We ran GGA-PBEsol on hexagonal GOS [P-3m1] and found that its volume is 17 Å³/atom. When it is measured, the volume is 17.15 Å³/atom (293 K, diffraction).

When ordered CdS0.5Te0.5 [R3m] is calculated with r²SCAN (remark: without LO-TO splitting), the highest zone-center phonon is 257 cm-1.

When Ge2SbScTe5 [P3m1] is calculated with rev-vdW-DF2, the electron effective mass is 0.25 m_e.

We ran rev-vdW-DF2 on ReSSe [P-3m1] and found that its volume is 19 Å³/atom.

We ran r²SCAN on Al5GaSb6 [P31m] and found that its calculated smallest direct gap is 1.165 eV.

We ran PET-OMat-S (machine-learned potential) on ordered In0.4Ga0.4Al0.2P [R3m] and found that its volume is 23 Å³/atom.

When O6RuSr2Ti [I4/m] ((100) plane strained biaxially by -2.4%) is calculated with GGA-PBE (remark: doubtful), the magnetic moment is 0.2 μB/atom.

When cadmium(II) fluoride [P42/mnm] is calculated with GGA-PBEsol, the shear modulus (Hill average) is 18.63 GPa, the Young's modulus (Hill average) is 52.18 GPa, the elastic constant C11 is 87.73 GPa, the elastic constant C12 is 80.93 GPa, the elastic constant C13 is 79.16 GPa and the elastic constant C33 is 157.3 GPa. As measured, CdF2 (Fm-3m) has a shear modulus of 33 GPa.

We ran GGA-PBE on ordered W0.75Mo0.25O3 [P4/mmm] and found that its formation energy is -2.1 eV/atom.

We ran r2SCAN+rVV10 on Al2TaVO8 [P2] and found that its calculated smallest direct gap is 2.135 eV.

We ran GGA-PBEsol on ordered FeSe0.5Te0.5 [P-6m2] (uniaxial [1-100] strain of -1.5%) and found that its mean transverse strain is 0.440 %.

We ran GGA-PBEsol on GeO5W [I4mm] and found that its electron effective mass is 1.10 m_e.